Formula	Symmetry	Case	Method	Result	measured
hexagonal ZrO	P6̄2m, #189	-	LAK	density of states N(E) averaged over approximately E_F ± 0.4 eV 0.040 states/eV per atom	-
tetragonal LaPdZn₂Si	I4mm, #107	-	r2SCAN	ρ 7.064 g/cm³; avg. NN distance r_NN 2.626 Å; lattice constant a 4.200 Å; cell length c 10.77 Å; mean bond length between the Zn site and its 4 nearest neighbours 2.571 Å	-
cubic Rb₂NiF₆	Fm3̄m, #225	-	HSE06	calculated E_gap 4.4 eV	-
tetragonal Na₂LiGaI₄	I4/mmm, #139	-	HSE06	mean atomic volume 33 A^3/atom	-
rhombohedral CdAt₂	R3̄m, #166	under 2 GPa pressure	r2SCAN+SOC	calculated minimum direct band gap 1.051 eV	-
monoclinic NiP₂	-	-	PBEsol	bulk elastic modulus 121 GPa	-
orthorhombic ZrCoZn	Cmcm, #63	-	HISS	density of states N(E) averaged over approximately E_F ± 0.2 eV 0.382 states/eV per atom; modulus of rigidity (Hill average) 70.71 GPa; Hill Young's modulus E_H 184.6 GPa; Poisson's ratio ν_H in the Hill approximation 0.305; polycrystalline longitudinal sound velocity 5.633 km/s; S-wave velocity of the polycrystalline material 2.984 km/s	-
orthorhombic RbAsSe₃	Immm, #71	-	r2SCAN	mean atomic volume 33 A^3/atom	-
Ba4Po3S	Pm-3m	-	PBEsol	mean atomic volume 42 A^3/atom	-
tetragonal Zr₄FeCo	I422, #97	-	PBEsol	calculated E_gap 0.0 eV	-
V7Rh	Im-3m	-	HSE06	density of states N(E) averaged over approximately E_F ± 0.2 eV 0.967 states/eV per atom	-
orthorhombic ScVO₄	Cmcm, #63	-	PET-OMAD-S (machine-learned potential)	mean atomic volume 13 A^3/atom	ScVO4 (I41/amd): volume 11.79 Å³/atom (296 K, diffraction)